DFT results

Within r²SCAN, orthorhombic MgCo₅F₁₂ (Cmmm) is found to have a magnetization M of 0.17 μ_B/atom. MnSe (P63/mmc) was studied in GGA-PBEsol (remark: not the ground state), where its magnetization M equals 1.87 μ_B/atom. Within AM05, lacunar spinel Mo₄AlS₈ (F-43m) (remark: doubtful: the smearing may have much effect on the result) is found to have a magnetization M of 0.00 μ_B/atom. Within AM05, trigonal TaReS₂Se₂ (P3m1) is found to have a magnetization M of 0.00 μ_B/atom. Within revTPSS, rhombohedral LaBiRu₂O₆ (R3) is found to have a magnetization M of 0.20 μ_B/atom. Within GGA-PBEsol, tetragonal Fe₃Co₂ (I4/mmm) (+2.25% biaxial strain in the (001) plane) (remark: doubtful) is found to have a magnetization M of 2.28 μ_B/atom. Mn6InO8 (R-3m) was studied in r²SCAN, where its magnetization M equals 1.76 μ_B/atom. rhombohedral NiFe (R-3m) was studied in GGA-PBE, where its magnetization M equals 1.61 μ_B/atom. In experiments on Fe0.5Ni0.5 (alloy, Fm-3m), the saturation moment per atom is 1.65 μB (magnetisation). hexagonal NbCo₂ (P6₄22) (at 4.5 GPa) was studied in optB88-vdW, where its magnetization M equals 0.10 μ_B/atom. Within LDA, FeO (Fm-3m) is found to have a magnetization M of 1.86 μ_B/atom. Within rev-vdW-DF2, monoclinic CrNbS₂Se₂ (P2/m) is found to have a magnetization M of 0.41 μ_B/atom. Within GGA-PBE, cubic Cs₂TlFeF₆ (Fm-3m) (+2.25% shear strain between [110] and [001]) is found to have a magnetization M of 0.50 μ_B/atom. Within HSE, tetragonal Ba₂MnHgS₄ (P4/mmm) (+3% shear strain between [100] and [001]) is found to have a magnetization M of 0.61 μ_B/atom. Within r²SCAN, cubic Ca₂FeCoO₆ (Fm-3m) is found to have a magnetization M of 0.57 μ_B/atom. Within GGA-PBEsol, CeTi2Si2Sb (P4mm) is found to have a magnetization M of 0.13 μ_B/atom. trigonal MnAs₂O₆ (P-31m) was studied in PBEsol+U, where its magnetization M equals 0.56 μ_B/atom.